{"compound": "La₂PdAl₆", "space_group": "P-3m1, No. 164", "method": "OFR2", "volume [A^3/atom]": 20.3}
{"compound": "half-Heusler TiIrSb", "method": "PET-OMAD-S (machine-learned potential)", "volume [A^3/atom]": 19.1}
{"compound": "MgZn₅S₂Te₄", "space_group": "P3m1, No. 156", "method": "vdW-DF2", "volume [A^3/atom]": 29.2}
{"compound": "ScNiCoIn", "space_group": "F-43m", "method": "DFT (LDA)", "remark": "doubtful", "volume [A^3/atom]": 14.1}
{"compound": "ZnO", "space_group": "I4/m, No. 87", "method": "PET-OMat-S+D3(BJ) (machine-learned potential)", "volume [A^3/atom]": 14.4, "experiment": "ZnO (P63mc): volume = 11.90 Å³/atom (293 K, diffraction)"}
{"compound": "YZnGa", "space_group": "P6₃mc, No. 186", "system": "external pressure of 4 GPa", "method": "DFT-r2SCAN", "volume [A^3/atom]": 19.1}
{"compound": "Pd₃CuAg₂", "space_group": "P-3m1, No. 164", "method": "DFT-r2SCAN", "volume [A^3/atom]": 15.2}
{"compound": "VAu", "space_group": "P4/nmm, No. 129", "system": "external pressure of 8 GPa", "method": "DFT-r2SCAN", "volume [A^3/atom]": 14.9}